GdTeSe2O (space group P4/nmm), +3.6% shear strain between [100] and [001] by PET-OMat-S (machine-learned potential) → lowest optical phonon at the zone centre (negative if imaginary) 33.79 cm⁻¹
AlBN2 (space group Pm), +1% uniaxial strain along [100] by LDA (remark: without LO-TO splitting) → top optical phonon 1395 cm-1
Ag1 Br1 K2 O1 (space group P4/mmm), on the lattice of K2NaOBr by GAM → lowest optical phonon at the zone centre (negative if imaginary) 50.96 cm⁻¹
Sc1 Te1 (space group P6_3/mmc), at 3 GPa by PET-OMat-S (machine-learned potential) → volume 24.5 Å³/atom; vs experiment: Sc1 Te1 (P63/mmc) at ambient pressure: volume 24.71 Å³/atom (293 K, diffraction)
ordered ScTa0.5Nb0.5Ge (space group P-4m2) by HISS+SOC → calculated band gap 0.00 eV
P1 Ta1 (space group I4_1md) by LDA → calculated band gap 0.00 eV; vs experiment: band gap 0 eV (metallic, no gap)
ordered Zr0.5Ti0.5NbSi (space group P4mm) by revTPSS → volume 17.2 Å³/atom
orthorhombic SnS (space group Pnma), -2% uniaxial strain along [001] by PBEsol (remark: doubtful: it relaxed to a cell whose proportions differ from the given one's by over 8%) → energy relative to the unstrained cell 0.790 meV/atom, uniaxial stress, positive in tension -0.552 GPa
RuCuIn (space group P4/nmm) by PBEsol (remark: without LO-TO splitting) → top optical phonon 257 cm-1
Ga2BAs2Sb (space group Imm2) by HSE06 → calculated smallest direct gap 1.792 eV
Ag4 Ba1 Pd2 (space group I4/mmm) by r2SCAN → energy of formation -0.20 eV/atom
Cu1 K1 Mg1 S2 (space group P2/c) by r2SCAN → lattice constant a 7.121 Å, lattice constant b 5.380 Å, lattice constant c 6.437 Å, density 2.687 g/cm³, mean distance to the nearest neighbour 2.429 Å, β of the conventional cell 106.8 °
Cu1 F6 Mn1 (space group R-3) by r2SCAN+rVV10 (remark: not the ground state) → density of states within about 0.2 eV of the Fermi level 0.456 states/eV per atom, spin polarisation near the Fermi level -100 %, largest spin moment on one atom 2.540 μB
Be1 Se4 Zn3 (space group P-43m) by r2SCAN → lattice constant a 5.540 Å, density 5.088 g/cm³, mean distance to the nearest neighbour 2.336 Å, mean distance from Zn to its 4 nearest neighbours 2.444 Å
ordered Al0.5Ga0.5P0.75As0.25 (space group P3m1) by HSE06 → density 3.561 g/cm³, mean distance to the nearest neighbour 2.383 Å, lattice constant a 3.894 Å, lattice constant c 12.82 Å, mean distance from the Ga site to its 4 nearest neighbours 2.381 Å
Au1 Cu1 N1 Ni2 (space group P4/mmm) by r2SCAN+rVV10 → energy of formation -0.07 eV/atom